Simulation summary

When Mo2B (I4/mcm) is measured, the formation enthalpy is -106.8 kJ/mol (tetragonal). At the r²SCAN level, tetragonal Mo2B (I4/mcm) shows a formation energy of -0.3 eV per atom.
According to r²SCAN, Pm3BiO6 (No. 206) has a formation energy of -3.1 eV per atom.
According to r²SCAN, PdCuAu3 (No. 12) has a formation energy of -0.1 eV per atom.
At the HSE level, Mg2HgCdS4 (No. 121) shows a formation energy of -1.0 eV per atom.
According to HSE, Li4ZnTeO6 (No. 70) has a formation energy of -1.7 eV per atom.
At the r²SCAN level, Ti6TlB11 (No. 187) shows a formation energy of -1.0 eV per atom.
In experiments on Cu3AsS4 (Pmn21), the formation enthalpy is -172.2 kJ/mol, or -0.2231 eV/atom (powder, 298 K, EMF). At the HSE level, enargite Cu3AsS4 shows a formation energy of -0.3 eV per atom.
According to HSE06+D3, RbYSeS (No. 160) has a formation energy of -2.1 eV per atom.
According to r2SCAN+rVV10, sodium hexahydroxyplatinate(IV) (No. 147) has a formation energy of -1.2 eV per atom.
At the r2SCAN+rVV10 level, HgIn14Se14 (No. 146) shows a formation energy of -0.6 eV per atom.
At the r²SCAN level, Hf3In2C2 (P-3m1) shows a formation energy of -0.8 eV per atom.
At the r²SCAN level, Li2Si6O13 (P-1) shows a formation energy of -2.9 eV per atom.
In the lab, Cu2O (Pn-3m) shows a formation enthalpy of -168.6 kJ/mol (cubic). According to r2SCAN+rVV10, cuprite copper(I) oxide has a formation energy of -0.5 eV per atom.
In the lab, AlSb (cubic, F-43m) shows a formation enthalpy of -50.2 kJ/mol (298 K). According to r²SCAN, aluminum antimonide (No. 136) has a formation energy of -0.2 eV per atom.
At the r²SCAN level, V4Mo2N7 (No. 186) shows a formation energy of -1.0 eV per atom.
According to r²SCAN, Fe2Cu (No. 69) has a formation energy of 0.0 eV per atom.
At the r²SCAN level, BeZnGe2As4 (No. 82) shows a formation energy of -0.2 eV per atom.
At the r²SCAN level, TiW3 (Immm) shows a formation energy of -0.1 eV per atom.
At the r2SCAN+rVV10 level, K2H2C(CO3) (P-1) shows a formation energy of -1.3 eV per atom.
At the r²SCAN level, Hf3HgC2 (No. 194) shows a formation energy of -0.9 eV per atom.
At the optB86b-vdW level, Mg2IrSi (No. 160) shows a formation energy of -0.5 eV per atom.
According to r²SCAN, FeCoGe2 (No. 4) has a formation energy of 0.0 eV per atom.
According to r²SCAN, Ni26Pt6Ge30BSb (No. 6) has a formation energy of -0.3 eV per atom.
According to HSE06+D3, LiCu2PS4 (No. 62) has a formation energy of -0.6 eV per atom.